* IrWO5 [No. 38]: DFT-PBEsol formation energy -1.43 eV per atom
* CdSn3O4 [No. 99]: LAK (remark: doubtful: it includes the strain energy of another functional's geometry) formation energy -1.33 eV per atom
* La2RuAlO6 [P4/mmm]: vdW-DF (remark: doubtful: it includes the strain energy of another functional's geometry) formation energy -2.87 eV per atom
* W2MoO9 [No. 65]: DFT-PBE formation energy -2.05 eV per atom
* SnAs2S2Te2 [I-4m2]: MACE-MPA-0 (machine-learned potential) formation energy 0.07 eV per atom
* B2 ruthenium monoaluminide: revPBE formation energy -0.62 eV per atom; vs lab value: formation enthalpy = -124 kJ/mol (give or take 0.017, by direct synthesis calorimetry)
* Fe3Co2Ni [No. 65]: revPBE (remark: doubtful: it includes the strain energy of another functional's geometry) formation energy 0.01 eV per atom
* calcite-type iron(III) borate, ferromagnetic: DFT-PBEsol formation energy -1.81 eV per atom
* Ta2Ge [No. 164]: DFT-PBEsol formation energy 0.06 eV per atom
* zirconium monosilicide (ZrSi) [No. 63]: PET-OMat-S (machine-learned potential) formation energy -0.50 eV per atom; vs lab value: ZrSi (phase not stated): formation enthalpy = -35.4 kcal/mol (298 K)
* KLaTi2O6 [P4/mmm]: DFT-PBE formation energy -3.03 eV per atom
* Pd2InSb [Pmn21]: PET-OMAD-S (machine-learned potential) formation energy -0.49 eV per atom